Simulation summary

PBEsol+DMFT predicts that CrB-type VB (Cmcm, #63) has a largest local d moment surviving at long times in the paramagnet of 0.074 μ_B, an instantaneous d-shell moment (maximum over sites) of 1.761 μ_B and a quasi-particle mass in units of the bare band mass of 1.178. PET-OMat-S (machine-learned potential) predicts that monoclinic ordered Sc0.375In0.375Ga0.25N (P2/m, #10) has a volume per atom of 11.7 Å^3/atom. GFN1-xTB (tight binding) gives Ga3AlPAs3 (P3m1) a volume per atom of 23.0 Å^3/atom. TASK gives monoclinic ZrVO4 (Pc, #7) a maximum local spin moment of 1.116 μ_B. MS-PBEl predicts that hexagonal ReAlB4 (P6/mmm, #191) has an enthalpy of formation of 0.10 eV per atom. HSE06 gives orthorhombic Rb2LiBi (Cmcm, #63) an a-axis length of 11.26 Å, a b-axis length of 8.926 Å, a unit-cell parameter c of 6.628 Å, a calculated density of 3.857 g/cm^3, a mean distance to the closest neighbouring atom of 3.272 Å and a d_min(Bi–first shell) of 2.752 Å. LDA predicts that orthorhombic CSe2 (Cmce, #64) (P = 4.5 GPa) has a lowest Γ-point phonon frequency excluding acoustic modes (imaginary reported as negative) of 60.08 cm⁻¹. r2SCAN gives cubic GaNbO4 (F-43m, #216) (+1.5% strain applied along the [110] axis) a volume per atom of 25.0 Å^3/atom. As measured, unstrained GaNbO4 (C2) has a volume of 12.59 Å³/atom (diffraction). r2SCAN gives tetragonal LiHg2BSe4 (I-4, #82) (+3% (001) biaxial strain, out-of-plane dimension fixed) (remark: doubtful) a total (electronic + ionic) dielectric constant of 20.8. r2SCAN gives Hf3Ti2In (Cmmm) an a-axis length of 4.347 Å, a b-axis length of 13.33 Å, a unit-cell parameter c of 4.219 Å, a calculated density of 10.14 g/cm^3 and a mean distance to the closest neighbouring atom of 2.989 Å. r2SCAN predicts that M'-LuTaO4 has a polycrystalline shear modulus in the Voigt-Reuss-Hill approximation of 75.91 GPa, a VRH-averaged elastic modulus E of 194.7 GPa, a νH of 0.282, a vL (polycrystal) of 5.074 km s⁻¹ and an aggregate shear-wave velocity VS of 2.795 km s⁻¹. SevenNet-0 (machine-learned potential) gives Sr2Bi2O7 (Imma) (remark: without LO-TO splitting) a maximum zone-center phonon frequency (no LO-TO splitting) of 658 cm⁻¹. PBEsol predicts that rhombohedral SrRuPb2O6 (R-3, #148) has a lowest Γ-point phonon frequency excluding acoustic modes (imaginary reported as negative) of 76.34 cm⁻¹. HSE06 gives MgCdZn2Te4 (I-4) (remark: doubtful: it includes the strain energy of another functional's geometry) a ΔH_mix relative to MgZnTe2 (I-42d) and CdZnTe2 (I-42d) of 0.105 meV/atom. BEEF-vdW gives double perovskite Sr2AlTaO6 (-2.4% strain applied along the [001] axis) a volume per atom of 12.1 Å^3/atom. SevenNet-l3i5 (machine-learned potential) gives rhombohedral Nb2V3Fe (R-3m, #166) (+3% (0001) biaxial strain, out-of-plane dimension fixed) a lowest Γ-point phonon frequency excluding acoustic modes (imaginary reported as negative) of 103.5 cm⁻¹. HSE06 gives rhombohedral RbOsF6 (R-3m, #166) (remark: without LO-TO splitting) a maximum zone-center phonon frequency (no LO-TO splitting) of 695 cm⁻¹. r2SCAN predicts that monoclinic MgAlSiN3 (P21, #4) (remark: without LO-TO splitting) has a maximum zone-center phonon frequency (no LO-TO splitting) of 903 cm⁻¹. PBEsol predicts that YbCd2Sb2 (P-3m1) (remark: without LO-TO splitting) has a maximum zone-center phonon frequency (no LO-TO splitting) of 139 cm⁻¹. LDA gives orthorhombic BSeCl (Amm2, #38) a maximum zone-centre phonon frequency ω_max of the modelled cell of 1036 cm⁻¹. PET-OMat-S (machine-learned potential) predicts that cubic LaYRuPd (F-43m, #216) has an enthalpy of formation of -0.49 eV per atom. SevenNet-0 (machine-learned potential) gives TiSi5Mo2Ru4 (I4/mmm) a polycrystalline shear modulus in the Voigt-Reuss-Hill approximation of 61.45 GPa, a VRH-averaged elastic modulus E of 170.3 GPa, a maximum zone-centre phonon frequency ω_max of the modelled cell of 330.4 cm⁻¹, a ΔH_mix relative to Ti3MoRu2 (P4/mmm) and Si3MoRu2 (P4/mmm) of -79.35 meV/atom, a νH of 0.385 and a vL (polycrystal) of 6.348 km s⁻¹. PBEsol predicts that triclinic ScO2 (P-1, #2) (+3% [001] uniaxial strain, lateral dimensions fixed) (remark: without LO-TO splitting) has a maximum zone-center phonon frequency (no LO-TO splitting) of 1049 cm⁻¹. r2SCAN predicts that cubic RbRaF6 (Pm-3, #200) (+1% strain applied along the [001] axis) has a lowest Γ-point phonon frequency excluding acoustic modes (imaginary reported as negative) of 70.43 cm⁻¹. r2SCAN gives MgSc2SiO6 (R3) a calculated density of 3.972 g/cm^3, a mean distance to the closest neighbouring atom of 1.875 Å, an a-axis length of 5.091 Å, a unit-cell parameter c of 13.31 Å and a mean distance between the silicon site and the 6 closest atoms of 1.808 Å. r2SCAN predicts that TiSi3C4 (P3m1) (+0.8% uniaxial strain along [0001]) has an a-axis length of 3.123 Å, a unit-cell parameter c of 10.48 Å, a calculated density of 3.379 g/cm^3, a mean distance to the closest neighbouring atom of 1.910 Å, a d_min(C–first shell) of 1.889 Å and a distance from carbon to the furthest atom in its first coordination sphere of 2.092 Å. r2SCAN+D4 predicts that orthorhombic CuGaSeTe (I212121, #24) has a volume per atom of 24.2 Å^3/atom. HSE06 gives bromellite (BeO) (shear strain of +3.6% between the [11-20] and [0001] directions) a calculated Eg of 9.44 eV. In experiments on unstrained BeO (wurtzite, P63mc), the band gap is 10.59 eV. PET-MAD-S 1.6 (machine-learned potential) gives orthorhombic Rh2Ni2Mg3In (Fmmm, #69) (+3% (100) biaxial strain, out-of-plane dimension fixed) a strain energy per atom of 19.44 meV/atom and a mean in-plane stress σ∥ (positive = tensile) of 6.616 GPa. r2SCAN gives beta-Si3N4 (-1.5% strain applied along the [11-20] axis) a total (electronic + ionic) dielectric constant of 7.7. In the lab, unstrained Si3N4 (β, P63/m) shows a static permittivity of 7.9 (ceramic, 298 K). PBEsol predicts that tetragonal MoRu2RhAl2 (P4mm, #99) has a ρ0λ within the basal plane of 7.113 10⁻¹⁶ Ω m², an out-of-plane (c-axis) ρλ product of 36.72 10⁻¹⁶ Ω m², a νH of 0.300, a vL (polycrystal) of 6.505 km s⁻¹, an aggregate shear-wave velocity VS of 3.478 km s⁻¹ and an elastic-constant Debye temperature TD of 485.4 K. mBJ predicts that K3Ta2BiO9 (P-3m1) (+0.75% biaxial strain in the (0001) plane) has a calculated Eg of 2.48 eV.